Crystal; Space group; System; Theory; Result; experimental value
SiO2; P1; +0.5% biaxial strain in the (001) plane; HSE06@PBE; calculated VBM–CBM gap 7.5 eV; unstrained SiO2 (phase not stated): band gap = 9.0 eV (indirect)
Zn₄SbB₃O₁₀; Cm; [100] axis strained uniaxially by +1%; LDA; calculated minimum direct energy gap 2.879 eV; -
FeAsS; P21/c; -3% biaxial strain in the (100) plane; optB88-vdW; calculated minimum direct energy gap 1.014 eV; unstrained FeAsS (P21/c): band gap = 0.78 eV
4H-germanium; -; +0.75% equibiaxial strain in (101̄0); Tersoff (force field); mean atomic volume 23 Å3/atom; unstrained Ge (Fd-3m): volume = 22.63 Å³/atom (diffraction)
InGaAl₈Sb₁₀; Cm; -; PET-MAD-S 1.6 (machine-learned potential); "Voigt–Reuss–Hill shear modulus 25.82 GPa; polycrystalline Young's modulus (Hill) 66.06 GPa; Poisson's ratio (Hill) 0.279; empirically estimated Vickers hardness 3.899 GPa; polycrystalline P-wave velocity 4.337 km/s; transverse elastic wave velocity in the polycrystal 2.401 km/s"; -
Mn₃NiCu₂Al₆; P2/m; at p = 4.5 GPa; LAK; "DOS within ~0.4 eV of EF 0.346 states/eV per atom; DOS spin polarization near EF -19.00 %; highest spin magnetic moment among all atomic sites 3.280 μB"; -
FeSi-type RuSi; P213; at 4.5 GPa; MACE-MPA-0 (machine-learned potential); mean atomic volume 13 Å3/atom; -
La₂In; P6₃/mmc; -; r2SCAN; DOS within ~0.2 eV of EF 1.372 states/eV per atom; -